Calculations on VFe2Rh (I4/mmm, #139) with PBEsol+DMFT yield a calculated bandgap of 0.00 eV.

Calculations on CuAgCoBr4 (I-4) (+3% uniaxial strain along [110]) with LDA+U yield a calculated bandgap of 1.80 eV.

With TASK, we obtain for KRbNa2Cd2Te4 (C222, #21) a calculated bandgap of 2.33 eV.

With DFT-HSE06, we obtain for zinc-blende MnN (F-43m) a calculated bandgap of 0.40 eV.

Calculations on HfSnSSe3 (P3m1) with rev-vdW-DF2 (remark: doubtful: two programs disagree under rev-vdW-DF2) yield a calculated bandgap of 0.32 eV.

Calculations on LaMoN3 (Pmc21, #26) with DFT-r2SCAN yield a calculated bandgap of 0.98 eV.

Calculations on GaSb with N12 yield a calculated bandgap of 0.00 eV. As measured, GaSb (F-43m) has a band gap of 0.72 eV (zinc blende, 300 K, optical absorption).

Calculations on Lu2ScF9 (R-3, #148) with rev-vdW-DF2 yield a calculated bandgap of 5.38 eV.

Calculations on HgZn4Se2Te3 (R3m, #160) (-1.2% [11-20] uniaxial strain) with DFT-HSE06 yield a calculated bandgap of 0.58 eV.

With DFT-HSE06, we obtain for Mg2Ga3AlO8 (R3m, #160) (biaxially strained by -2.25% in the (0001) plane, cell otherwise fixed) a calculated bandgap of 5.34 eV.

With AM05, we obtain for CsRb5Au2C8N8 (P1, #1) a calculated bandgap of 4.37 eV.

Calculations on CsH2N (Cm, #8) ((100) in-plane biaxial strain of -1%) with DFT-HSE06 yield a calculated bandgap of 3.08 eV.